Computed values

Au2SiS3 (space group P-1); DFT-r2SCAN; calculated E_g (direct): 3.06 eV
monoclinic Ag2MgSn2Cl8 (space group C2, no. 5); DFT-HSE06; calculated E_g (direct): 4.26 eV
LiMg2ZnInO5 (space group Cm); DFT-HSE06; calculated E_g (direct): 4.65 eV
orthorhombic CuHgPS4 (space group Pna21, no. 33); DFT-HSE06; calculated E_g (direct): 2.23 eV; calculated E_g (with SOC): 2.17 eV
orthorhombic YCuS2 (space group Pnma, no. 62); DFT-HSE06; calculated E_g (direct): 2.74 eV; calculated E_g (with SOC): 2.63 eV
cristobalite-type BAsO4; DFT-HSE06; calculated E_g (direct): 7.30 eV; calculated E_g (with SOC): 6.86 eV
orthorhombic LiZn2AlO4 (space group Pmn21, no. 31); DFT-HSE06; calculated E_g (direct): 4.47 eV; volumetric mass density: 4.32 g cm⁻³; energy relative to the most stable decomposition products: 4 meV atom⁻¹
monoclinic RbThZrP3 (space group P21/m, no. 11); HSEsol; calculated E_g (direct): 0.65 eV; calculated E_g (with SOC): 0.57 eV; volumetric mass density: 5.43 g cm⁻³; energy relative to the most stable decomposition products: 111 meV atom⁻¹
rhombohedral BiInSe3 (space group R3m, no. 160); DFT-HSE06; calculated E_g (direct): 1.62 eV; calculated E_g (with SOC): 0.94 eV; volumetric mass density: 6.35 g cm⁻³; energy relative to the most stable decomposition products: 24 meV atom⁻¹ [experiment: BiInSe3 (alloy, R-3m): band gap 0.85 eV (film, optical)]
Ag2CdSiS4 (space group Pmn21); DFT-HSE06; calculated E_g (direct): 2.21 eV; volumetric mass density: 4.47 g cm⁻³; energy relative to the most stable decomposition products: -16 meV atom⁻¹ [experiment: band gap 2.56 eV (powder, diffuse reflectance)]
LiSr2AgTe2F2 (space group P-4m2); DFT-HSE06; calculated E_g (direct): 2.80 eV; calculated E_g (with SOC): 2.56 eV; volumetric mass density: 5.37 g cm⁻³; energy relative to the most stable decomposition products: 18 meV atom⁻¹
tetragonal TlAgCd2Se4 (space group I-42m, no. 121); DFT-HSE06; calculated E_g (direct): 0.66 eV; calculated E_g (with SOC): 0.56 eV
orthorhombic BaZn(PO4)F (space group Pna21, no. 33); DFT-HSE06; calculated E_g (direct): 6.10 eV
tetragonal ordered CaSe0.5S0.5 (space group P-4m2, no. 115); r2SCAN+rVV10; calculated E_g (direct): 3.54 eV
trigonal GaTeI (space group P3m1, no. 156); DFT-HSE06; calculated E_g (direct): 1.70 eV
tetragonal GePoO4 (space group I41/amd, no. 141); DFT-HSE06; calculated E_g (direct): 4.74 eV; calculated E_g (with SOC): 3.48 eV
hexagonal KNbO2 (space group P63/mmc, no. 194); r2SCANh; calculated E_g (direct): 2.27 eV; volumetric mass density: 5.43 g cm⁻³
monoclinic ZrTaVIr3Sn2Bi (space group Cm, no. 8); DFT-HSE06; calculated E_g (direct): 1.69 eV
tetragonal LaVO4 (space group I41/amd, no. 141); DFT-HSE06; calculated E_g (direct): 4.60 eV; calculated E_g (with SOC): 4.58 eV [experiment: LaVO4 (P21/c): optical gap 3.4 eV (roughly, from a Tauc plot that assumes an indirect gap, at room temperature, by diffuse reflectance, on a polycrystal)]
Ca2PbZrO6 (space group P21/c); DFT-HSE06; calculated E_g (direct): 2.63 eV; calculated E_g (with SOC): 2.62 eV
tetragonal Ba5BeB2N6 (space group P4/mmm, no. 123); r2SCAN+rVV10; calculated E_g (direct): 2.04 eV
rhombohedral Nb2O3 (space group R-3, no. 148); DFT-HSE06; calculated E_g (direct): 0.62 eV
W2TeSe3 (space group P3m1); DFT-HSE06; calculated E_g (direct): 1.47 eV; calculated E_g (with SOC): 1.17 eV
rhombohedral AuTi2Ta(PO4)6 (space group R3, no. 146); r2SCANh; calculated E_g (direct): 2.62 eV; calculated E_g (with SOC): 2.66 eV; volumetric mass density: 3.89 g cm⁻³; energy relative to the most stable decomposition products: 70 meV atom⁻¹